DFT results

monoclinic Hf2SnS4Se2 in Cm by N12 -> calculated smallest valence-to-conduction band gap at the same k-point 0.783 eV
ramsdellite-type titania, under 5 GPa by HISS -> calculated smallest valence-to-conduction band gap at the same k-point 5.128 eV; vs experimental value: TiO2 (anatase, I41/amd) at ambient pressure: smallest direct gap = 3.98 eV (experiment quoted from earlier work)
tetragonal lithium gallium oxide in I-42d by r2SCAN+D3(BJ) -> calculated smallest valence-to-conduction band gap at the same k-point 4.059 eV; vs experimental value: LiGaO2 (Pna21): band gap = 5.2 eV
monoclinic GaCl2I in C2/m, under 1.5 GPa by r2SCAN+D3(BJ) -> calculated smallest valence-to-conduction band gap at the same k-point 3.477 eV
delafossite CuAlO2 in R-3m, +0.8% uniaxial strain along [11-20] by DD-RSH-CAM -> calculated smallest valence-to-conduction band gap at the same k-point 5.308 eV
monoclinic KRbBi2S4 in C2 by DSH -> calculated smallest valence-to-conduction band gap at the same k-point 3.180 eV
tetragonal In2AlAsSb2 in I-4m2 by TPSSh -> calculated smallest valence-to-conduction band gap at the same k-point 0.687 eV
cooperite (platinum monosulfide), +1.5% shear deformation between [110] and [001] by revPBE0 -> calculated smallest valence-to-conduction band gap at the same k-point 2.523 eV; vs experimental value: unstrained PtS (tetragonal, B17, P42/mmc): optical gap = 0.8 eV (polycrystal)